{"formula": "CuAgB2O4", "sg": "C2", "xc": "DFT (LDA)", "remark": "doubtful: it includes the strain energy of another functional's geometry", "formation energy [eV atom⁻¹]": -1.69}
{"formula": "FrCoF6", "sg": "R-3", "xc": "DFT (r2SCAN)", "calculated density [g cm⁻³]": 4.846, "mean nearest-neighbour (NN) spacing [Å]": 1.925, "average Co-site bond length (6 nearest neighbors) [Å]": 1.750}
{"formula": "PbCdSn2Sb4", "sg": "I-4", "case": "+1.6% biaxial strain parallel to (001)", "xc": "DFT (r2SCAN)", "strain perpendicular to the (001) plane [%]": -2.575}
{"formula": "gamma-InSe", "sg": "R3m", "case": "+2.25% [1-100]/[11-20] shear strain", "xc": "DFT (LDA)", "lowest optical phonon frequency at Γ (imaginary shown as negative) [cm-1]": 39.09}
{"formula": "Ba3Hf2O7", "sg": "I4/mmm", "case": "-0.75% biaxial strain parallel to (100)", "xc": "PET-OMat-S (machine-learned potential)", "total energy per atom referenced to zero strain [meV/atom]": 1.503, "average in-plane stress (σ_xx + σ_yy)/2 (tensile > 0) [GPa]": -2.047}
{"formula": "alpha-CdSO4", "case": "under 8 GPa", "xc": "DFT (r2SCAN)", "calculated direct band gap [eV]": 4.834}
{"formula": "Ti4C3N", "sg": "P4/mmm", "xc": "PET-MAD-S 1.6 (machine-learned potential)", "Hill shear modulus [GPa]": 179.2, "Young's modulus (Voigt–Reuss–Hill average) [GPa]": 435.0, "stiffness matrix element C11 [GPa]": 480.4, "stiffness matrix element C12 [GPa]": 161.7, "stiffness matrix element C13 [GPa]": 117.4, "stiffness matrix element C33 [GPa]": 526.5}
{"formula": "Mg2KGaS4", "sg": "I-42m", "xc": "hybrid DFT (HSE06)", "electron effective mass m* [m₀]": 0.27}
{"formula": "ScGaAl2N4", "sg": "P2/m", "xc": "DFT (PBEsol)", "orientationally averaged effective hole mass (harmonic average) [m₀]": 0.512, "Hill shear modulus [GPa]": 164.6, "Young's modulus (Voigt–Reuss–Hill average) [GPa]": 401.1, "ν (Hill average)": 0.218, "longitudinal acoustic velocity (polycrystalline average) [km/s]": 9.556}
{"formula": "AgMnAlTe3", "sg": "P1", "xc": "hybrid DFT (HSE06)", "magnetic moment [μB/atom]": 0.00}
{"formula": "K2PBr5", "sg": "C2", "xc": "DFT (r2SCAN)", "average P-site bond length (5 nearest neighbors) [Å]": 2.527}
{"formula": "ZnTe", "sg": "P3m1", "xc": "Stillinger-Weber (force field)", "lowest optical phonon frequency at Γ (imaginary shown as negative) [cm-1]": 16.96}
{"formula": "Y2HfP3", "sg": "P-3m1", "xc": "DFT (PBEsol)", "bulk modulus B [GPa]": 111}
{"formula": "In3GaSe2S2", "sg": "R3m", "case": "at 1.5 GPa", "xc": "r2SCAN+D3(BJ)", "change in cell volume [%]": -4.509}
{"formula": "InGa2Sb3", "sg": "I-4m2", "xc": "DFT (PBEsol)", "mean atomic volume [Å³/atom]": 30.5}
{"formula": "PtAu3", "sg": "Pmmm", "xc": "DFT (LDA)", "mean atomic volume [Å³/atom]": 16.3}
{"formula": "ordered Si2.5Ge0.5C2", "sg": "I-4", "xc": "DFT (PBEsol)", "bulk modulus B [GPa]": 177}
{"formula": "InGaAl2As2Sb2", "sg": "P2", "xc": "DFT (r2SCAN)", "mean atomic volume [Å³/atom]": 27.3}
{"formula": "ZrTiZn", "sg": "P4/nmm", "xc": "r2SCAN-L", "formation energy [eV atom⁻¹]": -0.16}
{"formula": "ordered Sr0.75Ca1.25As", "sg": "C2", "xc": "SOGGA", "lowest optical phonon frequency at Γ (imaginary shown as negative) [cm-1]": 30.42}
{"formula": "AgPt3", "sg": "Pmmm", "xc": "DFT (r2SCAN)", "formation energy [eV atom⁻¹]": 0.02}
{"formula": "MnCr2Te4", "sg": "P-1", "xc": "AM05", "remark": "doubtful: it includes the strain energy of another functional's geometry", "formation energy [eV atom⁻¹]": -0.08}
{"formula": "Zr3Sn", "sg": "Cmcm", "case": "on the lattice of Ti3Sn", "xc": "DFT (PBEsol)", "remark": "without LO-TO splitting", "ω_max(Γ) [cm-1]": 283}
{"formula": "SrAgO2", "sg": "C2/m", "case": "-1.2% uniaxial strain along [001]", "xc": "r2SCAN+D3(BJ)", "calculated band gap [eV]": 0.80}
{"formula": "Cu2InAlOSe3", "sg": "P1", "xc": "DFT (PBEsol)", "mean atomic volume [Å³/atom]": 19.4}
{"formula": "Mg7ZnO8", "sg": "R-3m", "xc": "PET-OMat-S+D3(BJ) (machine-learned potential)", "average lattice thermal conductivity at room temperature [W/m·K]": 16.17, "lattice thermal conductivity perpendicular to the c axis at room temperature [W/m·K]": 19.39, "c-axis lattice thermal conductivity at room temperature [W/m·K]": 9.738, "average lattice thermal conductivity of the isotopically pure crystal at room temperature [W/m·K]": 17.20}
{"formula": "chalcopyrite ZnGeAs2", "measured": "volume 22.40 Å³/atom (diffraction)", "xc": "LC-ωPBE", "mean atomic volume [Å³/atom]": 21.5}
{"formula": "Sn3GeTe4", "sg": "P3m1", "xc": "DFT (LDA)", "remark": "doubtful: it includes the strain energy of another functional's geometry", "mixing energy relative to GeTe and SnTe in the P3m1 structure [meV/atom]": 4.614}
{"formula": "AuGaS2", "sg": "R-3m", "xc": "DFT (LDA)", "mean atomic volume [Å³/atom]": 19.5}
{"formula": "InGa3Al2Sb6", "sg": "Cm", "xc": "DFT (PBEsol)", "mean atomic volume [Å³/atom]": 29.7}
{"formula": "Cs2SrZnBi2", "sg": "P-4m2", "xc": "DFT (PBEsol)", "remark": "without LO-TO splitting", "ω_max(Γ) [cm-1]": 147}
{"formula": "rocksalt SrO", "case": "under uniaxial strain of +2.25% in the [001] direction, other dimensions fixed", "xc": "DFT (r2SCAN)", "mean nearest-neighbour (NN) spacing [Å]": 2.585, "shortest Sr–X distance (X in the first shell) [Å]": 2.585, "first-shell Sr bond distance (max.) [Å]": 2.643}